Mg2CdZn3O6 (space group Pm) / GGA-PBE / cell volume per atom: 10.6 Å3/atom
Al2PAs (space group Cm) / GGA-PBE / cell volume per atom: 22.2 Å3/atom
AgBr (space group F-43m) / GFN1-xTB (tight binding) / cell volume per atom: 31.6 Å3/atom [measured: AgBr (Fm-3m): volume = 24.07 Å³/atom (diffraction)]
Sc2TiSiO7 (space group Cm) / SevenNet-0 (machine-learned potential) / cell volume per atom: 12.6 Å3/atom
SrPbTi2O6 (space group P4/mmm) / r2SCAN meta-GGA / cell volume per atom: 12.1 Å3/atom
zinc-blende ZnSe (space group F-43m) / GGA-PBEsol / cell volume per atom: 22.4 Å3/atom [measured: volume = 22.55 Å³/atom (diffraction)]
GeSn2N4 (space group P2_1/m) / GGA-PBEsol / cell volume per atom: 15.1 Å3/atom
In3P2Sb (space group P3m1) / GGA-PBE / cell volume per atom: 29.6 Å3/atom
Ga3Al2P2As3 (space group Cm) / PET-OMAD-S (machine-learned potential) / cell volume per atom: 21.7 Å3/atom
Zn4Sn2SiGeN8 (space group P1) / PET-MAD-S 1.6+D3(BJ) (machine-learned potential) / cell volume per atom: 12.0 Å3/atom
Bi2SSeTe (space group R3m) / PBE+D3(BJ) / cell volume per atom: 28.8 Å3/atom
Ag2Cd (space group Immm) / SevenNet-l3i5 (machine-learned potential) / cell volume per atom: 19.0 Å3/atom
NiAl (space group R-3m) / r2SCAN meta-GGA / cell volume per atom: 12.2 Å3/atom [measured: NiAl (Pm-3m): volume = 11.96 Å³/atom (diffraction)]
NaLi2N3O6 (space group Imm2) / GGA-PBE / cell volume per atom: 11.8 Å3/atom
ZrCoH3 (space group Cmcm) / GGA-PBE / cell volume per atom: 7.9 Å3/atom
GeSi2C2Sn (space group P3m1) / r2SCAN meta-GGA / cell volume per atom: 15.6 Å3/atom
SnGe (space group R-3m) / PET-OMat-S (machine-learned potential) / cell volume per atom: 30.4 Å3/atom
InWO3 (space group Pm-3m) / GGA-PBEsol / cell volume per atom: 12.4 Å3/atom
Ti4C3N (space group R-3m) / PET-MAD-S 1.6 (machine-learned potential) / cell volume per atom: 10.1 Å3/atom
HfTiCo2Sb2 (space group R3m) / GGA-PBEsol / cell volume per atom: 17.2 Å3/atom
Mn3W (space group Fm-3m) / GGA-PBEsol / cell volume per atom: 12.1 Å3/atom
Ag4AlIn3Te8 (space group C2) / PET-OMat-S (machine-learned potential) / cell volume per atom: 34.1 Å3/atom
CaMg3Cl8 (space group C2/m) / r²SCAN+rVV10 / cell volume per atom: 23.5 Å3/atom
LiNaS (space group F-43m) / SevenNet-0 (machine-learned potential) / cell volume per atom: 20.2 Å3/atom